{"compound": "Zn2Ge3O8", "space_group": "P4_332", "method": "r2SCANh", "average volume per atom [A^3/atom]": 11, "observed": "volume 10.65 Å³/atom (diffraction)"}
{"compound": "Al7YN8", "space_group": "Cm", "method": "HSE06", "average volume per atom [A^3/atom]": 11}
{"compound": "InY3O6", "space_group": "R-3", "method": "r2SCAN+rVV10", "incompressibility [GPa]": 156}
{"compound": "Ag2SiO3 (silver metasilicate)", "space_group": "P2_12_12_1", "method": "HSE06", "net magnetization [μ_B/atom]": 0.0}
{"compound": "bct tin", "space_group": "I4/mmm", "system": "(001) facet", "method": "r²SCAN", "work function Φ [eV]": 4.1, "observed": "Sn (β (white), I41/amd): work function 4.42 eV (photoelectric)"}
{"compound": "Ti3C2", "space_group": "R-3m", "method": "r²SCAN", "incompressibility [GPa]": 167}
{"compound": "AsPO5", "space_group": "P212121", "method": "HSE06", "average volume per atom [A^3/atom]": 11, "observed": "volume 11.14 Å³/atom (diffraction)"}
{"compound": "AgPd5As", "space_group": "P4/mmm", "method": "r²SCAN", "crystal density [g/cc]": 10.64, "signed distance to the hull of all other phases (positive above) [meV atom⁻¹]": -3, "cohesive energy E_c [eV atom⁻¹]": 4.00, "DOS at the Fermi level [per eV per atom]": 0.38}
{"compound": "BaZn2O3", "space_group": "Cmc21", "method": "r²SCAN", "electronic contribution to the dielectric constant from r2SCAN": 3.99}
{"compound": "In2Mg2Se5", "space_group": "P-3m1", "method": "r²SCAN", "r2SCAN electron-phonon coupling constant λ at a doping of 0.1 holes per atom": 0.97, "logarithmic average phonon frequency ω_log at 0.1 holes per atom in r2SCAN [meV]": 5.6, "r2SCAN-based critical temperature for superconductivity in anisotropic theory under p-type doping of 0.1 holes per atom [K]": 4.2, "SC transition temperature (r2SCAN, hole-doped, 0.1 h⁺/atom) [K]": 4.0}
{"compound": "IrFeO4", "space_group": "I4_1md", "method": "Boltzmann equation in r2SCAN+U", "proportion of κ_lat due to intermode phonon tunnelling at 300 K (Boltzmann transport, r²SCAN+U) [%]": 1.77, "r2SCAN+U BTE mode-averaged phonon linewidth normalized by frequency at 300 K [%]": 1.10}
{"compound": "Ni5S4O12Br2", "space_group": "P-1", "method": "r2SCAN+U", "net magnetization [μ_B/atom]": 0.0}
{"compound": "PtPa2", "space_group": "Fmmm", "system": "(113) facet", "method": "r²SCAN", "work function Φ [eV]": 3.6}
{"compound": "Bi3TlO4Br2", "space_group": "Amm2", "method": "AMSET (on r2SCAN's bands)", "μ_n (photodiode) [cm²/Vs]": 10.9, "hole mobility in the photodiode [cm²/Vs]": 2.2}
{"compound": "MoYN3", "space_group": "C2/c", "system": "(110) facet", "method": "r2SCAN+rVV10", "surface energy γ [J/m2]": 1.3}
{"compound": "La3B2N4", "space_group": "Immm", "method": "r2SCAN+rVV10", "incompressibility [GPa]": 148}